Simulation summary

## Bi1 Na1 O2 (space group #15)
MACE-MPA-0 (machine-learned potential) results
mean atomic volume: 16.0 Å³/atom
measured: volume = 15.60 Å³/atom (diffraction)

## Al1 Bi2 O6 Sc1 (space group #123), under an applied pressure of 6 GPa
PBE results
mean atomic volume: 11.8 Å³/atom

## zinc metavanadate (ZnV2O6) (space group #5), under an applied pressure of 15 GPa
r2SCAN results
mean atomic volume: 9.8 Å³/atom
measured: ZnV2O6 (C2) at ambient pressure: volume = 11.07 Å³/atom (diffraction)

## WO3 (space group Pm-3m), -1.6% biaxial strain in the (111) plane
PBEsol results
mean atomic volume: 13.6 Å³/atom
measured: unstrained WO3 (P21/c): volume = 13.22 Å³/atom (diffraction)

## Hf4CN2 (space group Cccm)
PET-OMat-S (machine-learned potential) results
mean atomic volume: 13.6 Å³/atom

## Ga3 Ru1 (space group #136)
r2SCAN results
mean atomic volume: 17.6 Å³/atom
measured: volume = 17.56 Å³/atom (diffraction)

## Ge2 Ni3 Pd1 Si2 (space group #6)
PBE results
mean atomic volume: 13.7 Å³/atom

## ordered BaZr0.5Ti0.5O3 (space group #123), (100) biaxial strain, ε = +3%
rigid-ion Morse (force field) results
mean atomic volume: 14.3 Å³/atom

## Hg1 Pt3 (space group #221)
SCAN results
mean atomic volume: 16.0 Å³/atom

## magnesium germanium nitride (MgGeN2) (space group #160), (0001) biaxial strain, ε = -1.6%
WC results
mean atomic volume: 12.0 Å³/atom

## ordered Ba0.5Sr0.5TiO3 (space group #99), (001) biaxial strain, ε = -0.8%
PBE results
mean atomic volume: 12.8 Å³/atom

## CuAu-ordered GaP0.5As0.5
r2SCAN results
mean atomic volume: 21.5 Å³/atom